Computed values

formula; space group; case; theory; remark; result; experiment
ordered Sn0.5Ge0.25Si0.25O2; Pm; +1.5% (001) biaxial strain; DFT-PBEsol; -; CBM effective mass 0.22 m_0; -
cubic BaBiO3; Fm-3m; -; DFT (r2SCAN); -; "electronic DOS in a window of about ±0.2 eV centered on the Fermi energy 0.052 states/eV per atom; E − E(C2/m) 22.65 meV per atom"; -
MgGeSn2O6; R3; -; mBJ; -; CBM effective mass 0.87 m_0; -
TaN; P63/mmc; -; DFT (LDA); -; mean atomic volume 10.4 Å3/atom; volume = 9.89 Å³/atom (diffraction)
LuAlZrO5; Amm2; at 6 GPa; DFT (r2SCAN); -; mean atomic volume 12.7 Å3/atom; -
PbCdSSe; R3m; +1% uniaxial strain along [0001]; DFT-PBEsol; -; "energy difference ΔE with respect to the unstrained lattice 0.444 meV per atom; applied uniaxial stress (σ > 0 for tension) 0.590 GPa"; -
Sn4SiC3; Pmm2; at 0.5 GPa; rVV10; -; electronic DOS in a window of about ±0.2 eV centered on the Fermi energy 0.368 states/eV per atom; -
Al2SeS; -; sheet, on the lattice of Ga2SeS; PET-MAD-S 1.6+D3(BJ) (machine-learned potential); -; lowest zone-centre optic mode frequency (negative when imaginary) 71.99 1/cm; -
Mo3W4N7; P-6m2; +1.2% (11-20) biaxial strain; DFT (r2SCAN); -; "electronic DOS in a window of about ±0.4 eV centered on the Fermi energy 0.552 states/eV per atom; energy difference ΔE with respect to the unstrained lattice 6.833 meV per atom; average in-plane stress (tensile positive) 8.843 GPa"; -
ordered SrGa1.5Al2.5; P2; ε_[001] = -3.6%, uniaxial; PBE+D3(BJ); -; computed VBM–CBM gap 0.00 eV; -
SnGe4Si; P3m1; -; GFN1-xTB (tight binding); without LO-TO splitting; top zone-centre optical mode 346 1/cm; -
ordered W0.25Mo0.75Te2; Pmm2; +1.6% (010) biaxial strain, out-of-plane dimension fixed; HSE06@PBE; -; computed VBM–CBM gap 1.09 eV; -
layered LiCoO2; R-3m; -; rSCAN; -; mean atomic volume 7.9 Å3/atom; volume = 8.04 Å³/atom (298 K, diffraction)
ordered W0.5Mo0.5Se0.5Te1.5; P3m1; P = 3 GPa; HSE06@PBE; -; computed Eg^dir 1.385 eV; -
alpha-lithium metagallate; -; -; PBE0@PBE; -; computed VBM–CBM gap 6.46 eV; LiGaO2 (orthorhombic, Pna21): band gap = 5.6 eV
Au3Pd; P-6m2; -; r²SCAN+rVV10; -; ΘD (elastic) 179.9 K; -
HfWB; P3m1; -; DFT-PBEsol; -; mean atomic volume 14.4 Å3/atom; -
IrZr2; I4/mcm; -; DFT (LDA); doubtful: it includes the strain energy of another functional's geometry; formation enthalpy -0.64 eV per atom; -
Na2LiGa3S3Se3; P31m; P31m order with 67% unlike pairs; DFT-PBE; -; "lattice parameter a 6.435 Å; cell length c 6.730 Å; ρ 4.096 g/cm3; mean nearest-neighbour distance 2.612 Å"; -
Al3Mn6ZrAs3; P-6m2; +4.5% (0001) biaxial strain; WC; -; magnetization M 0.93 μB per atom; -
Y4PO4Cl; C2/m; -; DFT-PBE; -; "ρ 4.454 g/cm3; mean nearest-neighbour distance 2.357 Å; lattice parameter a 13.89 Å; lattice parameter b 3.840 Å; cell length c 7.885 Å; cell angle beta (conventional cell) 120.5 °"; -
Al2GaAsSb2; Cm; -; r²SCAN+SOC; -; CBM effective mass 0.20 m_0; -
AlWMo2; P2/m; -1.6% biaxial strain in the (100) plane; DFT (r2SCAN); -; computed VBM–CBM gap 0.00 eV; -
MgAg2Al; Fm-3m; -; DFT-PBE; -; "electronic DOS in a window of about ±0.2 eV centered on the Fermi energy 0.211 states/eV per atom; ⟨vF⟩ 13.30 10⁵ m/s; GH 29.91 GPa; polycrystalline Young's modulus (Hill) 79.88 GPa; elastic stiffness coefficient c11 96.18 GPa; elastic stiffness coefficient c12 73.09 GPa"; -
ordered Hf0.5Zr0.25Ti0.25NBr; -; 2D sheet, in-plane εxx = εyy = +2.25%; DFT (LDA); doubtful; E_vac − E_CBM 5.50 eV; -
NbZr2TiSi4; Pmmm; -; DFT-PBE; -; electronic DOS in a window of about ±0.2 eV centered on the Fermi energy 0.533 states/eV per atom; -
PbTi3; P6_3/mmc; +2.4% (0001) biaxial strain; DFT (r2SCAN); -; "electronic DOS in a window of about ±0.2 eV centered on the Fermi energy 1.143 states/eV per atom; energy difference ΔE with respect to the unstrained lattice 12.41 meV per atom; average in-plane stress (tensile positive) 4.523 GPa"; -
elpasolite InKCs2F6; -; -; GLLB-SC; -; CBM effective mass 0.82 m_0; -
tungsten monocarbide; P6_3mc; +2% (0001) biaxial strain; TPSS; -; electronic DOS in a window of about ±0.2 eV centered on the Fermi energy 0.461 states/eV per atom; -
AlCr3B4; Pmmm; -; DFT-PBEsol; -; mean atomic volume 8.5 Å3/atom; volume = 8.83 Å³/atom (diffraction)
NbVN2; Pmm2; -; PET-OMAD-S (machine-learned potential); without LO-TO splitting; top zone-centre optical mode 613 1/cm; -
indium(II) selenide; -; 2D sheet; PBEsol+D3(BJ); without LO-TO splitting; top zone-centre optical mode 235 1/cm; -